Simulation summary

r²SCAN gives the (001) surface plane of InMo6Se4S4 [P1] a r²SCAN adsorption energy of O of 0.46 eV, a r²SCAN adsorption energy of C of 3.43 eV and a r2SCAN adsorption energy of C relative to that of O of 2.969 eV.

r²SCAN gives Tm4RuCd3 [P4/mmm] a crystal density of 10.03 g/cm3, a decomposition energy (negative if stable) of 9 meV atom⁻¹ and an electronic DOS g(EF) of 0.56 per eV per atom.

TASK gives NdCuO2 [R-3m] (remark: 4f levels left out) a calculated direct–fundamental bandgap difference (TASK) of 0.08 eV.

r²SCAN predicts that Ga2Ge2O7 [P21/c] has a volume per atom of 12.0 Å³ per atom.

the study of adsorption in HSE06 (starting from r2SCAN's structures) gives the (001) surface plane of HfPt2Cu [Pmmn] a CO adsorption energy (HSE06) of -0.861 eV.

r2SCAN+rVV10 gives the (10-1) surface plane of Hf7ZrO16 [P1] a surface energy γ of 1.68 J m-2.

r2SCAN+rVV10 predicts that Y4BiS2 [Cmcm] has a bulk modulus of 81 GPa.

r²SCAN gives the (01-12) surface plane of Ba3Ir2O9 [R-3c] a surface energy γ of 0.51 J m-2.

r²SCAN gives Ca3Ga2O6 [P21/c] a volume per atom of 15.1 Å³ per atom.

the study of a defect (r2SCAN, against HSE06's band edges) predicts that Rh on Ti's site in Zn2Ti3O8 [P4332] has a defect formation energy at mid-gap under the most favorable growth conditions of 0.79 eV and a mid-gap defect formation energy minimised over sites and allowed chemical potentials of 0.79 eV.

r²SCAN predicts that Tm2AgIn [P4/mmm] has a bulk modulus of 73 GPa.

r²SCAN gives the (111) surface plane of PrFeGe3 [I4mm] a surface energy γ of 1.08 J m-2.

band alignment in G0W0 (on r2SCAN's bands) gives the (110) surface of zinc-blende CdTe [F-43m] an ionization energy (G0W0) of 6.29 eV and an electron affinity χ of the lowest-energy surface from G_0W_0 of 4.49 eV. As measured, it has an ionisation energy of 5.78 eV ((110) face). As measured, CdTe (zinc blende, F-43m) has an electron affinity of 4.3 eV.

r²SCAN gives SrAgTeF [P4/nmm] a shear modulus of 23 GPa and a Young's modulus (Y) of 60 GPa.

r2SCAN+rVV10 gives Zr7N8 [C2/m] a weighted surface energy of the Wulff shape of 1.78 J m-2, a percentage area of the main crystallographic form in the equilibrium habit of 52.2 %, a degree of flatness of the equilibrium particle shape of 1.05, an elongation of the Wulff polyhedron of 1, a Wulff shape sphericity Ψ of 0.84 and a formation energy at a particle size of 5 nm of -1.761 eV per atom.

r2SCAN+rVV10 predicts that Ba3LaO4 [C2/m] has a volume per atom of 19.7 Å³ per atom.

r²SCAN predicts that MgPt2Si [Cmcm] has an average vacancy-set energy of 1.20 eV.

r²SCAN predicts that the (20-21) surface plane of ω-zirconium has a work function of 3.19 eV. Experimentally, Zr (hcp, P63/mmc) has a work function of 4.1 eV (298.15 K).

r²SCAN predicts that the (21-30) surface of WC-type CrC [P-6m2] (no spin) has a surface energy γ of 3.55 J m-2.

a fit to the RPA's screening (on r2SCAN's bands) predicts that Ge4Te3Se [R3m] has an inverse range of the dielectric screening of 1.20 Å⁻¹.

r2SCAN+rVV10 predicts that HgGeTe [Pnma] has an E_f of -0.04 eV per atom.

r²SCAN predicts that Ag2InGaSe4 [I-4] has a volume per atom of 26.4 Å³ per atom.

r²SCAN predicts that the (02-21) surface of delta-Ni2Al3 [P-3m1] (no spin) has a work function of 4.23 eV.

r²SCAN predicts that Sc5Zr4N10 [P-1] has a weighted surface energy of the Wulff shape of 1.369 J m-2, a percentage area of the main crystallographic form in the equilibrium habit of 32 %, a degree of flatness of the equilibrium particle shape of 1.04, an elongation of the Wulff polyhedron of 1.01, a Wulff shape sphericity Ψ of 0.82 and a formation energy at a particle size of 5 nm of -1.855 eV per atom.